According to DFT (PBEsol), cubic AlCuPtRh (space group F-43m) (at 3 GPa) has a theoretical E_g of 0.00 eV. At the DFT-LDA level, trigonal niobium germanium carbide (space group P3m1) (remark: without LO-TO splitting) shows a highest phonon wavenumber at q = 0 (without LO–TO splitting) of 634 cm^-1. According to rigid-ion Morse (force field), tetragonal TiZrCa2O6 (space group P4/mmm) (at the lattice parameters of Sr2ZrTiO6) has an elastic stiffness coefficient c44 of 78.83 GPa. At the GFN1-xTB (tight binding) level, orthorhombic Al4P3N (space group Amm2) shows a Voigt–Reuss–Hill shear modulus of 33.80 GPa, an E_Hill of 87.68 GPa, a Poisson's ratio (Hill) of 0.297, a Vickers hardness H_V from an empirical formula of 5.104 GPa, an isotropic aggregate V_P of 7.127 km s⁻¹ and a transverse sound velocity v_t of the polycrystalline aggregate of 3.830 km s⁻¹. At the vdW-DF-cx level, hexagonal BiPd (space group P6_3/mmc) shows a density of states within about 0.2 eV of the Fermi energy of 0.473 states/eV per atom and an average v_F of 8.398 10⁵ m/s. According to PBEsol+SOC, rock-salt tin(II) telluride (space group Fm-3m) has a theoretical direct gap E_g,dir of 0.181 eV. In experiments on SnTe (Fm-3m), the band gap is 0.18 eV (NaCl type, 300 K). According to DFT (PBEsol), cubic disodium tungstate (ε_[111] = -4.5%, uniaxial) has an average volume per atom of 13.3 Å³/atom. In the lab, unstrained Na2WO4 (Fd-3m) shows a volume of 13.59 Å³/atom (298 K, diffraction). According to GW (G₀W₀@PBE), zinc-blende gallium(III) nitride (space group F-43m) has a theoretical E_g of 2.63 eV. In the lab, it shows a band gap of 3.3 eV (zincblende, low temperature). According to DFT-LDA, RuPtNi2Si4 (space group Pm) (+1.5% uniaxial strain along [100]) has a density of states within about 0.2 eV of the Fermi energy of 0.320 states/eV per atom. At the DFT (PBEsol) level, orthorhombic Pd3CoSi8 (space group Cmmm) shows a density of states within about 0.4 eV of the Fermi energy of 0.269 states/eV per atom. According to rev-vdW-DF2, hexagonal HfWS2Te2 (space group P-6m2) (-1% isotropic strain within the (0001) plane) has an average volume per atom of 23.1 Å³/atom. At the DFT-LDA level, orthorhombic NiPtFeMn (space group Pmm2) shows a magnetic moment per atom of 0.00 μ_B/atom. At the rev-vdW-DF2 level, trigonal Ti2SSe3 (space group P3m1) (at the lattice parameters of Mo2SSe3) shows a density of states within about 0.2 eV of the Fermi energy of 0.356 states/eV per atom. At the rSCAN level, trigonal BiSnCuIn (space group P3m1) shows an average volume per atom of 25.2 Å³/atom. At the r2SCAN meta-GGA level, tetragonal yttrium nickel borocarbide (space group I4/mmm) shows a density of states within about 0.2 eV of the Fermi energy of 0.492 states/eV per atom. According to PET-MAD-S 1.6 (machine-learned potential), hexagonal Pt10SrBa (space group P6/mmm) (+1% isotropic strain within the (0001) plane) has an E_strain of 2.600 meV atom⁻¹ and a direction-averaged in-plane stress σ_ip (positive for tension) of 2.158 GPa. According to DFT (PBE), monoclinic Mn2SeTe (space group P2/m) (uniaxial [001] strain of +3%, laterally clamped) has a magnetic moment per atom of 0.00 μ_B/atom. According to PBE+D3(BJ), trigonal Pt2SnSe6 (space group P-3m1) (ε_[1-100] = -1.6%, uniaxial) has a density of states within about 0.2 eV of the Fermi energy of 0.158 states/eV per atom, an E_strain of 1.685 meV atom⁻¹ and an applied uniaxial stress (σ > 0 for tension) of -1.604 GPa. At the rev-vdW-DF2 level, orthorhombic germanium difluoride (space group P2_12_12_1) (ε_[001] = +1.5%, uniaxial) shows a theoretical direct gap E_g,dir of 4.388 eV. At the DFT (PBE) level, tetragonal Sn2BaCaO6 (space group P4/mmm) (at the lattice parameters of CaPbSn2O6) shows an effective mass of electrons of 0.19 m_e. According to DFT (PBE), orthorhombic NiTi3Si4 (space group Pmm2) has an average volume per atom of 14.3 Å³/atom. At the RPBE level, hexagonal cesium titanium trichloride (space group P6_3/mmc) shows a density of states within about 0.2 eV of the Fermi energy of 0.515 states/eV per atom and a spin polarisation in the vicinity of the Fermi level of 87.10 %. According to DFT (PBEsol), tetragonal GeSiO4 (space group I4_1md) (ε_[001] = +2.25%, uniaxial) has an effective mass of electrons of 0.32 m_e. According to DFT-LDA, Ba3GeSe4 (space group P4/mmm) has an effective mass of electrons of 0.23 m_e.